| crystal | space group | case | theory | remark | result | lab value |
|---|---|---|---|---|---|---|
| Be2C | Fm-3m | - | DFT (r2SCAN) | - | length of lattice vector a 4.321 Å; ρ 2.473 g/cm³; mean nearest-neighbour (NN) spacing 1.871 Å | a = 4.342 Å (fluorite type), density = 2.44 g/cm³ (ceramic, true specific gravity) |
| Li₂IrZn | F-43m, No. 216 | - | optB86b-vdW | - | electronic DOS in a window of about ±0.2 eV centered on the Fermi energy 0.315 states/eV per atom; average vF 5.887 10⁵ m/s | - |
| AgBiI4 | Imma | +1.5% shear strain between [100] and [001] | vdW-DF | doubtful | me* 0.45 m0 | - |
| Gd₂Zn₂P₃ | C2/m, No. 12 | - | PBE+U | - | length of lattice vector a 14.58 Å; b-axis lattice constant 3.931 Å; lattice constant c 11.66 Å; interaxial angle β in the conventional cell 123.5 deg | - |
| CsInClBr | P4mm, No. 99 | - | DFT (r2SCAN) | - | me* 0.35 m0 | - |
| HfZrCN | R3m, No. 160 | (0001)-plane biaxial strain: +1% | PW91 | - | calculated E_gap 0.0 eV | - |
| niobium monophosphide | I4₁md, No. 109 | - | DFT (PBEsol) | without LO-TO splitting | maximum zone-center phonon frequency (no LO-TO splitting) 391 cm^-1 | highest zone-centre phonon = 389.2 cm⁻¹ (non-centrosymmetric body-centred tetragonal (NbAs type), single crystal, 300 K, polarized micro-Raman) |
| tetragonal rutile stannic oxide | - | relaxed from Imma | MACE-MPA-0 (machine-learned potential) | - | VRH shear modulus G 84.55 GPa; VRH-averaged elastic modulus E 218.2 GPa; second-order elastic constant C11 218.8 GPa; second-order elastic constant C12 139.3 GPa; second-order elastic constant C13 130.1 GPa; second-order elastic constant C33 355.1 GPa | shear modulus = 101.7 GPa, Young's modulus = 230 GPa (typical, dense ceramic), C11 = 261.7 GPa (single crystal), C12 = 177 GPa (single crystal, ultrasonic pulse superposition), C13 = 155.5 GPa (cassiterite (rutile structure), 298 K), C33 = 449.6 GPa (single crystal) |
| ordered Bi₂Te₁.₅Se₁.₅ | - | freestanding sheet, +0.75% in-plane biaxial strain | RPBE | - | ionization energy 5.3 eV | - |
| Tl2Ba2CuO6 | Cmce | -2.4% biaxial strain in the (001) plane, other dimensions held | PET-MAD-S 1.6 (machine-learned potential) | - | elastic strain energy 12.07 meV/atom; average of the two in-plane principal stresses (tension taken as positive) -5.394 GPa | - |
| ordered Ba₀.₅Ca₀.₅ZrO₃ | P4/mmm, No. 123 | - | DFT (PBE) | - | length of lattice vector a 4.180 Å; lattice constant c 8.357 Å; ρ 5.183 g/cm³; mean nearest-neighbour (NN) spacing 2.247 Å | - |
| CsCl-type ruthenium monosilicide | - | lattice parameters set to RuAl values | DFT (PBE) | without LO-TO splitting | maximum zone-center phonon frequency (no LO-TO splitting) 160 cm^-1 | - |
| manganese thiophosphate | C2/m, No. 12 | sheared by +1.8% between the [010] and [100] axes | DFT (PBE) | - | magnetic moment 0.0 Bohr magnetons per atom | - |
| ordered Hf₀.₂₅Ti₀.₇₅O₂ | C2/m, No. 12 | uniaxial [001] strain of -1.5% | DFT (r2SCAN) | - | me* 0.97 m0 | - |
| BeZn₂S₂Se | P3m1, No. 156 | - | PET-OMat-S+D3(BJ) (machine-learned potential) | without LO-TO splitting | maximum zone-center phonon frequency (no LO-TO splitting) 545 cm^-1 | - |
| AlBN₂ | P3m1, No. 156 | (0001)-plane biaxial strain: -2.4% | DFT (LDA) | - | calculated E_gap 3.7 eV | - |
| RbMnTe2 | I-4m2 | -1.5% biaxial strain in the (001) plane | DFT (PBE) | - | magnetic moment 1.0 Bohr magnetons per atom | - |
| Fe₂PtCo | Pmmm, No. 47 | - | PW91 | - | calculated E_gap 0.0 eV | - |
| scandium orthotantalate | I-4m2, No. 119 | uniaxial [100] strain of -1.5% | AM05 | - | calculated E_gap 2.7 eV | - |
| In₂NP | P3m1, No. 156 | - | RPBE | - | mean atomic volume 22 Å3/atom | - |
| HfPtSi2 | Pmn21 | - | DFT (PBE) | - | electronic DOS in a window of about ±0.2 eV centered on the Fermi energy 0.289 states/eV per atom | - |
| soda ash | C2/m, No. 12 | (100)-plane biaxial strain: +3.6% | revPBE+D3(BJ) | - | hole effective mass (harmonic mean over directions) 3.040 m0; elastic strain energy 9.246 meV/atom; average of the two in-plane principal stresses (tension taken as positive) 3.372 GPa | - |
| ordered AlP₀.₅As₀.₅ | P3m1, No. 156 | - | hybrid DFT (HSE06) | - | calculated E_gap 2.3 eV | - |
| HfZrMo2C4 | C2/m | - | MACE-MPA-0 (machine-learned potential) | - | mean atomic volume 11 Å3/atom | - |
| SrCu₂Sb₂ | P-3m1, No. 164 | - | DFT (PBE) | - | formation energy per atom -0.3 eV/atom | - |
| Ru₄Co | R-3m, No. 166 | (0001)-plane biaxial strain: -1.2% | DFT (PBE) | - | strain component in the direction normal to (0001) 0.560 % | - |
| ordered InTe₀.₅Se₀.₅ | - | freestanding sheet | LDA (VWN) | - | calculated E_gap 1.0 eV | - |
| NbRuN₂ | P-6, No. 174 | P = 1.5 GPa | PET-OMat-S (machine-learned potential) | - | mean atomic volume 11 Å3/atom | - |
| CoPtAl2 | P4/mmm | - | DFT (r2SCAN) | doubtful: it includes the strain energy of another functional's geometry | formation energy per atom -0.8 eV/atom | - |
| Al3SbAs2 | P3m1 | - | DFT (PBEsol) | - | mean atomic volume 25 Å3/atom | - |
| 24R-carborundum | - | (0001)-plane biaxial strain: -3% | optB88-vdW | - | hole effective mass (harmonic mean over directions) 0.769 m0 | unstrained SiC (4H, P63mc): hole mass = 1 m_e (density-of-states) |
| CoNiF₄ | Cmmm, No. 65 | (001)-plane biaxial strain: +1.2% | MACE-MPA-0 (machine-learned potential) | - | elastic strain energy 1.488 meV/atom; average of the two in-plane principal stresses (tension taken as positive) 1.649 GPa | - |